DFT results

Cu in Fm-3m by DFT (LDA) -> cell volume per atom 11.0 Å3/atom [lab value: volume 11.81 Å³/atom (diffraction)]
CdCl2, Sb replacing Cd in a sheet, 8.33% Sb doping by DFT-r2SCAN -> M_tot per cell 1 μ_B, largest local magnetic moment (spin contribution) 0.378 μ_B
rhombohedral Al2Zr5C3 in R-3m, No. 166 by DFT-r2SCAN -> density of states N(E) averaged over approximately EF ± 0.4 eV 0.307 states/eV per atom
BeHgZnTe3 in Cm, (010) surface, 8.5 Å film by LAK -> IP 5.32 eV
HfTiC2 in Pmmn, Mn substituting for Ti, 1 in 8 by DFT-PBE (remark: doubtful: a missing or small moment may come from starting with too little spin, or none) -> substitution energy E_sub 3.54 eV
trigonal Ga3InAl2AsN5 in P3, No. 143 by DFT-PBEsol -> empirically estimated Vickers hardness 12.22 GPa, vL (polycrystal) 6.875 km s⁻¹, polycrystalline transverse sound velocity 3.831 km s⁻¹, Debye temperature from elastic constants 538.4 K
monoclinic AlGa3As4 in Cm, No. 8, (010) facet, d_slab = 6.1 Å by PBE+D3(BJ) -> electron affinity (EA) 4.47 eV
NiRu in P4/mmm, (110) surface, 10.9 Å film by SevenNet-l3i5 (machine-learned potential) -> γ_surf 2.26 J m-2
Li2Y in Fd-3m, neutral O interstitial, 24-atom cell by DFT (LDA) -> maximum host-atom displacement Δr_max 0.198 Å
monoclinic TiZrHfSiO8 in P2, No. 3 by DFT-PBEsol -> low-frequency dielectric constant 18.1
trigonal WSSe in P-3m1, No. 164, free-standing 2D crystal, 4 monolayers by PBE+D3(BJ) -> electron affinity (EA) 3.59 eV
orthorhombic Ag2LiBr3 in Cmmm, No. 65 by WC -> Debye temperature from elastic constants 177.2 K
hexagonal SnMn6MgGe5 in P-6m2, No. 187 by r²SCAN+rVV10 -> density of states N(E) averaged over approximately EF ± 0.4 eV 0.449 states/eV per atom, spin polarization near EF -6.92 %, largest local magnetic moment (spin contribution) 2.663 μ_B
orthorhombic MoWNb2S8 in Pmm2, No. 25, P replacing S (next to 1 Nb and 2 W), on 1 of 16 sublattice sites by r²SCAN+D3(BJ) -> lattice constant a 3.263 Å, b 12.08 Å, cell length c 5.665 Å, average bond length at the dopant site (3 nearest neighbors) 2.428 Å, relative change in mean atomic volume -0.357 %
trigonal Sn2S3Se in P3m1, No. 156 by vdW-DF-cx -> calculated max. energy gap near EF 0.575 eV, calculated energy gap between occupied and unoccupied states 0.575 eV
orthorhombic NiPdSi2 in Pmc21, No. 26, (010) facet, d_slab = 17.8 Å by DFT-r2SCAN -> γ_surf 1.90 J m-2
hexagonal WNbS4 in P-6m2, No. 187, vanadium replacing Nb, on 1 of 4 sublattice sites by vdW-DF -> density of states N(E) averaged over approximately EF ± 0.4 eV 0.327 states/eV per atom, spin polarization near EF -8.82 %, M_tot per cell 1.908 μ_B, largest local magnetic moment (spin contribution) 1.005 μ_B
tetragonal Ta2Se in P4/nmm, No. 129, neutral B in an interstitial position, 24-atom host supercell by DFT (LDA) -> density of states N(E) averaged over approximately EF ± 0.4 eV 0.564 states/eV per atom
TaNbRu2 in P2/m by DFT-PBEsol -> formation enthalpy -0.30 eV per atom
hexagonal PdCo2 in P-6m2, No. 187, Au replacing Pd, 25% Au doping by DFT-PBEsol -> density of states N(E) averaged over approximately EF ± 0.4 eV 1.052 states/eV per atom, spin polarization near EF -65.56 %, M_tot per cell 14.57 μ_B, largest local magnetic moment (spin contribution) 1.895 μ_B
orthorhombic Ge7Si in Amm2, No. 38, neutral Ge-site vacancy (site 2 of 5), 32-atom host supercell by LAK -> calculated energy gap between occupied and unoccupied states 0.000 eV
CsLaS2 in R-3m, Sb substituting for S, 1 in 14 by LAK (remark: doubtful: it includes the strain energy of another functional's geometry) -> substitution energy E_sub 3.99 eV
monoclinic MgLi4 in C2/m, No. 12, (100) facet, d_slab = 20.5 Å by DFT-PBEsol -> γ_surf 0.60 J m-2
trigonal Mo2SSe2Te in P3m1, No. 156, neutral F in an interstitial position, 24 atoms per supercell, pure elements as reference by DFT-PBEsol (remark: doubtful: it includes the strain energy of another functional's geometry) -> defect formation energy -0.61 eV